Task: estimate the G0W0 with spin-orbit coupling result for AgMg<sub>2</sub>InTe<sub>4</sub> (silver magnesium indium telluride) (space group I-42m).
Answer: calculated E<sub>g</sub> 2.17 eV

Task: estimate the r2SCAN+rVV10 result for Tl2BeTe2 (space group P-4m2).
Answer: calculated E<sub>g</sub> 0.00 eV

Task: estimate the HSE06 result for Al3BC3 (space group P63/mmc).
Answer: calculated E<sub>g</sub> 2.63 eV

Q: What does r2SCAN give for Ca<sub>2</sub>BaKSb<sub>2</sub>F (space group I4mm)?
A: The calculated E<sub>g</sub> is 1.23 eV.

Q: What does r2SCAN give for CaThTe<sub>3</sub> (calcium thorium telluride) (space group C2/m)?
A: The calculated E<sub>g</sub> is 1.81 eV.

Q: What does HSE06 give for Pt7AuO16 (space group C2/m)?
A: The calculated E<sub>g</sub> is 0.80 eV.

Q: What does r2SCAN give for SnO (space group P213)?
A: The calculated E<sub>g</sub> is 2.48 eV.
Measurements on SnO (P4/nmm) find a band gap of 0.7 eV.

Task: estimate the r2SCAN result for Zr<sub>2</sub>AlC (zirconium aluminum carbide) (space group C2/m).
Answer: calculated E<sub>g</sub> 0.00 eV

Task: estimate the HSE06 result for Cu<sub>5</sub>In<sub>2</sub>Al<sub>3</sub>O<sub>10</sub> (copper indium aluminum oxide) (space group C2/m).
Answer: calculated E<sub>g</sub> 2.66 eV

Q: What does DD-r2SCANH with spin-orbit coupling give for Li<sub>2</sub>HfO<sub>3</sub> (lithium hafnium oxide) (space group C2/c)?
A: The calculated E<sub>g</sub> is 7.31 eV.

Task: estimate the r2SCAN result for ScPd2Bi (space group Fm-3m).
Answer: calculated E<sub>g</sub> 0.00 eV

Q: What does r2SCAN+rVV10 give for Re<sub>3</sub>Se<sub>4</sub>Br (space group P2<sub>1</sub>/c)?
A: The calculated E<sub>g</sub> is 1.63 eV.

Q: What does HSE06 give for LaAuAs2 (space group Pnma)?
A: The calculated E<sub>g</sub> is 0.00 eV.

Q: What does HSE06 give for Tl<sub>2</sub>Zn<sub>3</sub>S<sub>4</sub> (thallium zinc sulfide) (space group C222)?
A: The calculated E<sub>g</sub> is 2.44 eV.

Q: What does HSE06 give for Ba<sub>3</sub>SbI<sub>3</sub> (space group R3c)?
A: The calculated E<sub>g</sub> is 1.85 eV.

Q: What does r2SCAN give for corundum-type Mg4Ta2O9 (space group P-3c1)?
A: The calculated E<sub>g</sub> is 4.85 eV.

Task: estimate the r2SCAN result for AlMoReO<sub>8</sub> (aluminum molybdenum rhenium oxide) (space group P2<sub>1</sub>/m).
Answer: calculated E<sub>g</sub> 3.48 eV

Task: estimate the HSE06 result for B<sub>2</sub>AsP (space group I-42d).
Answer: calculated E<sub>g</sub> 1.86 eV

Q: What does DD-r2SCANH with spin-orbit coupling give for Cu<sub>2</sub>CdI<sub>4</sub> (copper cadmium iodide) (space group I222)?
A: The calculated E<sub>g</sub> is 3.34 eV.

Q: What does HSE06 give for YOCl (space group R-3m)?
A: The calculated E<sub>g</sub> is 5.80 eV.

Task: estimate the r2SCAN result for the Ho-Th-Al compound HoThAl<sub>6</sub> (space group P-6m2) (remark: 4f levels left out).
Answer: calculated E<sub>g</sub> 0.00 eV

Task: estimate the HSE06 result for ZnBe<sub>2</sub>N<sub>2</sub> (zinc beryllium nitride) (space group R-3m).
Answer: calculated E<sub>g</sub> 1.72 eV

Task: estimate the HSE06 result for BaAu<sub>2</sub>Te<sub>2</sub> (barium gold telluride) (space group P-3m1).
Answer: calculated E<sub>g</sub> 0.00 eV

Q: What does HSE06 give for BeB<sub>10</sub>C<sub>4</sub> (space group C2)?
A: The calculated E<sub>g</sub> is 2.16 eV.

Task: estimate the r2SCAN+rVV10 result for Cu<sub>3</sub>PSe<sub>2</sub>S<sub>2</sub> (space group Pmn2<sub>1</sub>).
Answer: calculated E<sub>g</sub> 0.83 eV

Q: What does r2SCAN give for perovskite ScYO<sub>3</sub>?
A: The calculated E<sub>g</sub> is 5.07 eV.
Measurements on ScYO3 (amorphous) find a band gap of 6.0 eV (film).

Task: estimate the r2SCAN result for Er2(C2O4)(HPO3)2·4H2O (space group P-1) (remark: 4f levels left out).
Answer: calculated E<sub>g</sub> 4.27 eV

Q: What does r2SCAN give for ThIr2 (space group Fd-3m)?
A: The calculated E<sub>g</sub> is 0.00 eV.
Experiment gives it a band gap of 0 eV (a metal, no gap).

Q: What does r2SCAN+rVV10 give for TaNa<sub>3</sub>I<sub>2</sub>F<sub>6</sub> (space group P-3)?
A: The calculated E<sub>g</sub> is 3.67 eV.

Task: estimate the HSE06 result for Al<sub>4</sub>CO<sub>4</sub> (space group Cmc2<sub>1</sub>).
Answer: calculated E<sub>g</sub> 4.71 eV

Q: What does HSE06 give for PbCu<sub>2</sub>O<sub>2</sub> (lead copper oxide) (space group C2/c)?
A: The calculated E<sub>g</sub> is 1.59 eV.
As measured, PbCu2O2 (C2/c) has a band gap of 1.7 eV (powder, optical measurement).

Q: What does r2SCAN give for the Sr-Au-Pb compound SrAuPb (space group F-43m)?
A: The calculated E<sub>g</sub> is 0.00 eV.